Simulation summary

* cubic PTO (PbTiO3) (Pm-3m), at 5 GPa: revTPSS ν_VRH 0.277, longitudinal sound speed in the polycrystalline material 6.532 km s⁻¹, shear sound speed (polycrystalline) 3.626 km s⁻¹, Debye temperature ΘD from the average sound velocity 526.5 K; vs expt.: PbTiO3 (tetragonal perovskite, P4mm) at ambient pressure: Poisson's ratio 0.2; PbTiO3 (P4mm) at ambient pressure: Debye temperature 337 K (polycrystal, calorimetric, specific heat)
* cubic boron arsenide: rev-vdW-DF2 ν_VRH 0.146, estimated Vickers hardness (empirical correlation) 18.75 GPa, longitudinal sound speed in the polycrystalline material 7.643 km s⁻¹, shear sound speed (polycrystalline) 4.920 km s⁻¹, Debye temperature ΘD from the average sound velocity 669.2 K; vs expt.: Poisson's ratio 0.22 (cubic), Knoop hardness 19 GPa, Debye temperature 668 K (single crystal, calorimetric, low-temperature heat capacity)
* double perovskite Cs2InBiBr6 (Fm-3m): DFT (PBE) ν_VRH 0.342, longitudinal sound speed in the polycrystalline material 2.618 km s⁻¹, shear sound speed (polycrystalline) 1.283 km s⁻¹, Debye temperature ΘD from the average sound velocity 124.1 K
* diamond cubic silicon: DFT (r2SCAN) ν_VRH 0.213, estimated Vickers hardness (empirical correlation) 10.47 GPa, longitudinal sound speed in the polycrystalline material 9.062 km s⁻¹, shear sound speed (polycrystalline) 5.471 km s⁻¹, Debye temperature ΘD from the average sound velocity 662.0 K; vs expt.: Poisson's ratio 0.23 (substrate), Knoop hardness 1150 kgf/mm² (cubic, 298 K), longitudinal speed of sound 8.95 km/s (298 K, isotropic average from elastic moduli), transverse speed of sound 5.84 km/s (approximate), Debye temperature 645 K (single crystal, 280 K)
* gamma-Ge2SiN4: DFT (PBEsol) ν_VRH 0.199, estimated Vickers hardness (empirical correlation) 29.60 GPa, longitudinal sound speed in the polycrystalline material 9.495 km s⁻¹, shear sound speed (polycrystalline) 5.818 km s⁻¹, Debye temperature ΘD from the average sound velocity 906.2 K
* half-Heusler ScPdSb: DFT (PBEsol) ν_VRH 0.301, longitudinal sound speed in the polycrystalline material 4.971 km s⁻¹, shear sound speed (polycrystalline) 2.651 km s⁻¹, Debye temperature ΘD from the average sound velocity 320.9 K
* tetragonal ordered AlSb0.5As0.5 (P-4m2), same cell size and shape as Ga2SbAs: DFT (PBEsol) (remark: doubtful) ν_VRH 0.285
* zinc-blende aluminum phosphide (F-43m): DFT (PBEsol) ν_VRH 0.274, estimated Vickers hardness (empirical correlation) 6.952 GPa, longitudinal sound speed in the polycrystalline material 7.932 km s⁻¹, shear sound speed (polycrystalline) 4.423 km s⁻¹, Debye temperature ΘD from the average sound velocity 536.2 K; vs expt.: Knoop hardness 500 kgf/mm² (zincblende), Debye temperature 687 K (300 K)
* cubic ThPtSn (F-43m): DFT (PBEsol) ν_VRH 0.332, longitudinal sound speed in the polycrystalline material 3.909 km s⁻¹, shear sound speed (polycrystalline) 1.961 km s⁻¹, Debye temperature ΘD from the average sound velocity 222.6 K
* Nowotny–Juza lithium zinc arsenide: PBE+D3(BJ) ν_VRH 0.201, longitudinal sound speed in the polycrystalline material 5.011 km s⁻¹, shear sound speed (polycrystalline) 3.065 km s⁻¹, Debye temperature ΘD from the average sound velocity 392.8 K
* cubic rubidium magnesium fluoride: DFT (PBEsol) ν_VRH 0.237, longitudinal sound speed in the polycrystalline material 5.668 km s⁻¹, shear sound speed (polycrystalline) 3.328 km s⁻¹, Debye temperature ΘD from the average sound velocity 462.4 K
* antifluorite magnesium germanide: DFT (r2SCAN) ν_VRH 0.158, longitudinal sound speed in the polycrystalline material 6.274 km s⁻¹, shear sound speed (polycrystalline) 3.998 km s⁻¹, Debye temperature ΘD from the average sound velocity 471.4 K; vs expt.: Debye temperature 488 K (calorimetric, specific heat)